Calculations on Fe4SbAs (P4mm) with DFT (PBE) yield a net spin moment of 1.21 μB per atom. Calculations on the (10-10) YAuSn surface (P6_3mc) (d_slab = 16.3 Å) with DFT (PBE) yield a vacuum work function of 4.49 eV. With HSE06@PBE, we obtain for an isolated sheet of 2H-WTe2 (P6_3/mmc) (number of layers: 3) an electron affinity χ of 3.42 eV. Calculations on Se-site Sb (next to 3 W) in WMoSe2Te2 (P3m1) (1 out of 8) with PET-OMAD-S+D3(BJ) (machine-learned potential) yield a substitution energy E_sub of 1.50 eV. With DFT (r2SCAN), we obtain for a neutral O vacancy (site 6 of 6) in NbTi3O8 (Pmm2) (24-atom cell) an electronic density of states near the Fermi level (within about 0.4 eV) of 0.467 states/eV per atom. With rSCAN, we obtain for Sn2Ge2Se3Te (Pm) (remark: doubtful) an electron effective mass m* of 0.22 m_e. With DFT (LDA), we obtain for an isolated sheet of 3R-MoS2 (R3m) (number of layers: 4) (remark: doubtful) a valence band maximum below the vacuum level of 5.29 eV. Measurements on MoS2 (2H monolayer, P63/mmc) find an ionisation energy of 6.02 eV (monolayer, UPS). Calculations on N-site O in θ-TaN (1 out of 18) with DFT (PBE) (remark: doubtful: it includes the strain energy of another functional's geometry) yield a substitution energy E_sub of -0.41 eV. Calculations on AgPd3 (Pm-3m) with MACE-MPA-0 (machine-learned potential) yield a VRH shear modulus G of 43.09 GPa, an isotropic Young's modulus in the Voigt–Reuss–Hill (VRH) scheme of 116.2 GPa, a highest Gamma-point phonon wavenumber of the calculated cell of 181.2 cm⁻¹, a mixing energy relative to Ag and Pd in the Fm-3m structure of -25.05 meV atom⁻¹, a Poisson's ratio (Voigt–Reuss–Hill average) of 0.348 and a vL (polycrystal) of 4.085 km s⁻¹. Calculations on the (11-20) Cd5S3Se2 surface (R-3m) (d_slab = 5.9 Å) with r2SCAN+D4 (remark: doubtful: it includes the strain energy of another functional's geometry) yield a γ_surf of 0.93 J m⁻². Calculations on the (110) InSb surface (d_slab = 7.0 Å) with PBE+D3 yield an electron affinity χ of 4.28 eV. When the (110) surface of InSb (F-43m) is measured, the electron affinity is 4.59 eV (single crystal, (110) face, photoelectric threshold minus gap). Calculations on the (010) In3PAsSb surface (Cm) (d_slab = 8.7 Å) with DFT (PBE) yield a valence band maximum below the vacuum level of 4.86 eV. With hybrid DFT (HSE06), we obtain for the (11-20) HfZr2S6 surface (P-3m1) (d_slab = 4.7 Å) a calculated E_gap of 1.18 eV. Calculations on neutral antisite Al on the Ga sublattice in GaAlSb2 (P-4m2) (32-atom supercell) with HSE06@PBE yield a calculated widest gap in the density of states around EF of 1.440 eV and a calculated E_gap (HOMO-LUMO) of 1.440 eV. With vdW-DF-cx, we obtain for an isolated sheet of Ta2PdSe6 (C2/m) (1 layer thick) a vacuum work function of 5.27 eV. With DFT (PBE), we obtain for the (110) Ti2PdZn surface (P4mm) (d_slab = 4.5 Å) a calculated E_gap of 0.00 eV. With hybrid DFT (HSE06), we obtain for a neutral In vacancy in In2PAs (P-4m2) (32-atom cell) a maximum site-projected spin moment of 0.231 μ_B. Calculations on the (001) FeRu surface (Fd-3m) (d_slab = 5.5 Å) with r2SCAN+rVV10 (remark: not the ground state) yield a net spin moment of 1.70 μB per atom. Calculations on Al2CS (R3m) with HSEsol yield a calculated E_gap of 1.68 eV. Calculations on the (100) GeSi5 surface (Imm2) (slab thickness 7.8 Å, H-passivated) with DFT (PBEsol) yield an electron affinity χ of 3.59 eV. Calculations on CuInSSe (Cc) with DFT (PBE) yield a formation energy of -0.46 eV per atom. With DFT (PBE), we obtain for the (11-20) NbGaC2 surface (P-3m1) (d_slab = 3.5 Å) an electron affinity χ of 4.52 eV. Calculations on corundum-type In2O3 with DFT (r2SCAN) yield a calculated E_gap of 1.82 eV. Measurements on it find a band gap of 3.0 eV (corundum type, approximate). With PET-MAD-S 1.6 (machine-learned potential), we obtain for In4AlP3SbAs (Pm) a VRH shear modulus G of 28.26 GPa, an isotropic Young's modulus in the Voigt–Reuss–Hill (VRH) scheme of 73.26 GPa, a highest Gamma-point phonon wavenumber of the calculated cell of 371.4 cm⁻¹, a formation energy referenced to the R3m phases of In4AlP3As2 and In4AlP3Sb2 of 4.757 meV atom⁻¹, a Poisson's ratio (Voigt–Reuss–Hill average) of 0.296 and a Vickers hardness HV from an empirical formula of 4.268 GPa. With DFT (r2SCAN), we obtain for Zr2Ti2VN5 (Imm2) (remark: doubtful: it includes the strain energy of another functional's geometry) a formation energy of -1.74 eV per atom. With DFT (PBE), we obtain for RhCo (P-6m2) an electronic density of states near the Fermi level (within about 0.4 eV) of 1.200 states/eV per atom, a spin polarization near the Fermi level of -17.23 % and a maximum site-projected spin moment of 1.970 μ_B. Calculations on the (100) rutile WO2 surface (d_slab = 7.5 Å) with DFT (PBE) yield a vacuum work function of 6.02 eV. Experiment gives WO2 (P21/c) a work function of 4.95 eV. With PET-OMat-S (machine-learned potential), we obtain for a neutral vacant Ge site in GeSi2O6 (C2) (36-atom simulation cell, with respect to the elemental phases) a ΔEf of 12.44 eV. Calculations on the (010) fergusonite LaNbO4 surface (d_slab = 17.1 Å) with DFT (PBE) yield a valence band maximum below the vacuum level of 6.57 eV. Calculations on the (11-20) InGaPSb surface (R3m) (d_slab = 6.4 Å) with PET-MAD-S 1.6 (machine-learned potential) yield a γ_surf of 0.44 J m⁻². Calculations on PtPdSi2 (Pmn21) with vdW-DF yield a formation energy of -0.43 eV per atom. Calculations on Ga4Al2N3P3 (P3m1) with DFT (PBEsol) yield a cell parameter a of 3.501 Å and a cell length c of 17.34 Å.